DFT results

| Formula | Symmetry | System | expt. | Functional | Remark | top zone-centre optical mode [1/cm] |
|---|---|---|---|---|---|---|
| monoclinic Ni4GeSi3 | Pm, monoclinic | - | - | MACE-MPA-0 (machine-learned potential) | without LO-TO splitting | 360 |
| hexagonal TiSiO4 | P-6m2, hexagonal | +1% strain applied along the [1-100] axis | - | PET-OMAD-S (machine-learned potential) | without LO-TO splitting | 1183 |
| PbBr2 | - | 2D form | - | PET-OMat-S (machine-learned potential) | without LO-TO splitting | 133 |
| tausonite (SrTiO3) | - | +1.5% strain applied along the [111] axis | unstrained SrTiO3 (cubic perovskite, Pm-3m): highest zone-centre phonon = 546 cm⁻¹ (earlier experimental reports) | PBEsol | without LO-TO splitting | 534 |
| trigonal TiNb3Cu6Al2 | P-3m1, trigonal | - | - | PET-OMat-S (machine-learned potential) | without LO-TO splitting | 263 |
| rock-salt CsBr | Fm-3m | -4.5% biaxial strain in the (001) plane | unstrained CsBr (Pm-3m): highest zone-centre phonon = 76.39 cm⁻¹ (measured phonon dispersion) | r2SCAN | without LO-TO splitting | 103 |
| Ga2InAlSb4 | P3m1 | - | - | PBEsol | without LO-TO splitting | 311 |
| lonsdaleite Ge | - | [11-20], [0001] shear strain component = +3.6% | unstrained Ge (4-layer polytype, P63/mmc): highest zone-centre phonon = 299 cm⁻¹ (powder, Raman) | PBEsol | without LO-TO splitting | 288 |
| beta-Sn3N4 | - | - | - | r2SCAN | without LO-TO splitting | 777 |
| anti-La2O3-type Mg3Sb2 | - | (0001) biaxial strain, ε∥ = -2.25%, ε⊥ = 0 | - | MACE-MPA-0+D3(BJ) (machine-learned potential) | without LO-TO splitting | 267 |
| LuTaO4 | P-4m2 | - | - | PET-OMat-S (machine-learned potential) | without LO-TO splitting | 658 |
| WS2 | - | 2D form, under an in-plane biaxial strain of +1.5% | - | PBEsol | without LO-TO splitting | 431 |